DFT results

Q: What does MACE-MPA-0 (machine-learned potential) give for W₃Zr₂Si₄ (C2/m, No. 12)?
A: The mean atomic volume is 15.8 Å³/atom.

Q: What does LDA give for ordered CsI₀.₅Br₀.₅ (P4/mmm, No. 123)?
A: The mean atomic volume is 47.9 Å³/atom.

Task: estimate the MACE-MPA-0 (machine-learned potential) result for Ba2TiSnO6 (P4mm).
Answer: mean atomic volume 14.0 Å³/atom

Task: estimate the PBE result for Zn2SnGeO6 (R3).
Answer: mean atomic volume 11.1 Å³/atom

Q: What does MACE-MPA-0 (machine-learned potential) give for ordered Si₀.₃₇₅Ge₀.₆₂₅ (P4̄3m, No. 215)?
A: The mean atomic volume is 22.0 Å³/atom.

Q: What does PET-OMat-S (machine-learned potential) give for ZnSiN₂ (R3m, No. 160)?
A: The mean atomic volume is 10.8 Å³/atom.

Task: estimate the MACE-MPA-0 (machine-learned potential) result for BaSrZnTeO6 (F-43m).
Answer: mean atomic volume 13.7 Å³/atom

Q: What does PBEsol give for ordered PbS₀.₅Se₀.₅ (R3̄m, No. 166)?
A: The mean atomic volume is 27.0 Å³/atom.

Task: estimate the PBE result for rock-salt LuBi (Fm-3m).
Answer: mean atomic volume 30.0 Å³/atom

Task: estimate the r2SCAN result for WMoSi4 (Cmmm).
Answer: mean atomic volume 13.4 Å³/atom

Q: What does SevenNet-l3i5 (machine-learned potential) give for ordered Hf₀.₅Ti₀.₅O₂ (P321, No. 150)?
A: The mean atomic volume is 26.3 Å³/atom.

Q: What does r2SCAN give for SiO₂ (C222₁, No. 20)?
A: The mean atomic volume is 14.9 Å³/atom.
Measurements on it find a volume of 15.08 Å³/atom (diffraction).

Q: What does MACE-MPA-0 (machine-learned potential) give for YScB₄ (Immm, No. 71)?
A: The mean atomic volume is 10.9 Å³/atom.

Q: What does PBE+D3(BJ) give for ordered SnS₁.₂₅Se₀.₇₅ (Pm, No. 6)?
A: The mean atomic volume is 23.7 Å³/atom.

Task: estimate the PET-OMat-S (machine-learned potential) result for NaLiTi₂O₄ (C2/m, No. 12).
Answer: mean atomic volume 10.1 Å³/atom

Q: What does PBEsol give for zinc-blende AlP?
A: The mean atomic volume is 20.5 Å³/atom.

Task: estimate the r2SCAN result for MgCd₂SeTe₂ (Cm, No. 8).
Answer: mean atomic volume 32.4 Å³/atom

Q: What does PBEsol give for Pb2TeS (C2/m)?
A: The mean atomic volume is 29.3 Å³/atom.

Q: What does MACE-MPA-0 (machine-learned potential) give for Dy₂TaNbO₈ (P2, No. 3)?
A: The mean atomic volume is 12.6 Å³/atom.

Task: estimate the SevenNet-l3i5 (machine-learned potential) result for Fe3Co3IrIn (Pmmm).
Answer: mean atomic volume 13.1 Å³/atom

Q: What does GFN1-xTB (tight binding) give for zinc-blende Si₀.₅Ge₀.₅ (F4̄3m, No. 216)?
A: The mean atomic volume is 23.1 Å³/atom.

Q: What does PBEsol give for In₂Al₃As₄P (Imm2, No. 44)?
A: The mean atomic volume is 24.2 Å³/atom.

Q: What does PBE give for InGaAl₂P₃As (Ima2, No. 46)?
A: The mean atomic volume is 22.8 Å³/atom.

Q: What does PBEsol give for tetragonal LaVO₄ (I4₁/amd, No. 141)?
A: The mean atomic volume is 14.9 Å³/atom.
As measured, LaVO4 (P21/c) has a volume of 13.90 Å³/atom (293 K, diffraction).